First-principles data

Compound & Symmetry & Functional & Remark & Calculated band gap [eV] & observed \\
\hline
tetragonal lithium barium tin telluride (Li2BaSnTe4) & I-42m, no. 121 & DFT-HSE06 & - & 1.2 & - \\
monoclinic La10Ge3Se7 & C2/m, no. 12 & r2SCAN+rVV10 & - & 0.0 & - \\
wittichenite Cu3BiS3 & - & DFT-HSE06 & - & 1.7 & optical gap = 1.45 eV (approximate value) \\
triclinic C16H12ClNOS & P-1, no. 2 & r2SCAN+rVV10 & - & 3.0 & - \\
rhombohedral yttrium scandium antimonide (Y5Sc3Sb8) & R-3m, no. 166 & r2SCAN+rVV10 & - & 0.0 & - \\
LuBiO4 & C2/c & GW (G0W0 from r2SCAN) & - & 2.1 & - \\
monoclinic cesium actinium uranium sulfide (Cs2Ac2US6) & C2/m, no. 12 & DFT-HSE06 & - & 2.8 & - \\
ramsdellite TiO2 & Pnma, no. 62 & DFT-HSE06 & - & 4.1 & TiO2 (phase not stated): band gap = 3.0 eV (298 K) \\
rhombohedral cesium rubidium indium iodide (CsRbIn2I8) & R-3, no. 148 & DFT-HSE06 & - & 3.5 & - \\
KLi3Ca4Cl12 & Im-3 & DFT-HSE06 & - & 6.8 & - \\
monoclinic CH8BLiN2O & C2/c, no. 15 & r2SCAN+rVV10 & - & 6.1 & - \\
monoclinic AsP & P2_1/m, no. 11 & DFT-HSE06 & - & 0.2 & P0.5As0.5 (alloy, Cmce): band gap = 0.26 eV (absorption edge from polarised infrared reflection) \\
rhombohedral cobalt sulfide (Co2S3) & R-3, no. 148 & DFT-r2SCAN & - & 0.0 & - \\
monoclinic C12H11N3 & P2_1, no. 4 & DFT-HSE06 & - & 3.2 & - \\
SrEuCl2F2 & P4mm & DFT-HSE06 & - & 3.4 & - \\
orthorhombic K2SmMoO8P & Ibca, no. 73 & DFT-HSE06 & 4f levels left out & 5.6 & - \\